Computed values

Fe9Co7 [#221] by GGA-PBEsol → enthalpy of formation -0.01 eV per atom
SnP2S6 [R3] by r2SCAN+rVV10 → K0 25 GPa
Pd6Ag3Ge [#11], (10-1) surface by r²SCAN → E_surf 1.34 J/m2
Sr2Pt4In3 [#64], neutral V_Sr by r²SCAN → vacancy-induced change in total magnetic moment 0.00 μ_B
MgAs4 [#92], (102) surface by r2SCAN+rVV10 (remark: may be polar) → E_surf 0.84 J/m2
MnVTe3 [P21/m] by r2SCAN+rVV10 → enthalpy of formation -0.51 eV per atom
Sc4In2O9 [#165] by an optimally tuned hybrid (PBE-based) → optimally tuned αSR 24.3 %, mean-square spread of the Wannier orbital chosen for optimal tuning 3.08 Å²
Zn16Ti7SiO32 [C2/m] by r2SCANh → computed bandgap 2.86 eV
wurtzite GaN [P63mc], interstitial C by r²SCAN → C–host binding energy for a single guest atom -5.87 eV, partial atomic volume of a single added C atom 14.1 Å3, ΔM_tot of the cell on adding one C atom 2 μ_B
Y3FeGe3 [C2/m], (001) surface by r²SCAN → E_surf 1.14 J/m2
Ca4AuCd3 [#25] by r²SCAN → K0 36 GPa
alpha-niobium hemicarbide [#62], (100) surface by r2SCAN+rVV10 → E_surf 3.61 J/m2
Mn3Pd12Ga [#123] by r²SCAN (remark: the magnetic order is undecided) → magnetization M 0.93 μB per atom
Ba2CaAs2 [#63] by r2SCAN+rVV10 → enthalpy of formation -1.35 eV per atom
SrFeIrO6 [#149] by HSE → enthalpy of formation -1.33 eV per atom
Pd3Ge2 [#63], (100) surface by RPBE → E_surf 0.79 J/m2
LaNi6Si4 [#187] by r²SCAN → average volume per atom 13.0 A^3/atom
Ba3P2O6 [#166], spin-unpolarized by r²SCAN → mass density 5.01 g cm⁻³, cohesive energy (E_coh) 5.52 eV per atom
rock-salt yttrium monobismuthide by r²SCAN → enthalpy of formation -1.13 eV per atom [lab value: formation enthalpy = -44 kcal/mol (NaCl type)]
L-SbOF [Pnma] by r²SCAN → K0 17 GPa
ThAu2In [#225] by r2SCAN+rVV10 → average volume per atom 22.4 A^3/atom [lab value: volume = 22.09 Å³/atom (diffraction)]
SrRh4As2 [P42/mnm], (201) surface by r²SCAN → work function φ 3.86 eV
Zn2TaN3 [Cmc21] by HSE06+D3 → average volume per atom 12.3 A^3/atom
CuIn3P2Te2 [P-4m2] by HSE → computed bandgap 0.80 eV
Sc2In4O9 [#165] by GGA-PBEsol → K0 173 GPa
Co10GaB3 [Fm-3m] by r²SCAN → mass density 8.27 g cm⁻³, energy above the convex hull of competing phases 64 meV/atom, cohesive energy (E_coh) 4.99 eV per atom, density of states at the Fermi level 0.92 per eV per atom
ferberite (ferrous tungstate) by r²SCAN → free energy of adsorption ΔG_ads of OH 0.28 eV, η_OER 0.57 V, reaction free energy of the OH* → O* step 1.80 eV, distance of the descriptor ΔG(*O) − ΔG(*OH) from 1.6 eV 0.20 eV
TiPdCu2 [#59], (010) surface by r²SCAN → E_surf 1.83 J/m2
Ba4SrO5 [#87] by HSE → computed bandgap 3.49 eV
K2ThO3 [#15] by HSE → computed bandgap 5.26 eV
Zr3BN [#63], (130) surface by r²SCAN → E_surf 1.94 J/m2
LiTa5Ru6 [Immm] by r²SCAN → modulus of rigidity (G) 101 GPa, elastic modulus 267 GPa